First-principles data

MgCd3S4 [Amm2], -4.5% uniaxial strain along [001], other dimensions held; PBE; E_strain 11.75 meV per atom; σ (uniaxial, tension positive) -3.157 GPa
La2CdSnO6 [P2_1/c, no. 14], shear strain of +2.4% between the [100] and [010] directions; PET-MAD-S 1.6 (machine-learned potential); E_strain 1.407 meV per atom; shear stress component 1.310 GPa
LiMg2Pd [Fm-3m, no. 225]; r2SCAN; density ρ 4.039 g/cc; average distance from each atom to its closest neighbor 2.786 Å; a 6.434 Å; average nearest-neighbor distance at the 8-coordinate Pd site 2.786 Å
c-boron monoarsenide, shear strain of +3.38% between the [110] and [001] directions; HSE06; calculated smallest valence-to-conduction band gap at the same k-point 3.708 eV [experiment: unstrained BAs (zinc blende, F-43m): smallest direct gap 4.12 eV (300 K, spectroscopic ellipsometry)]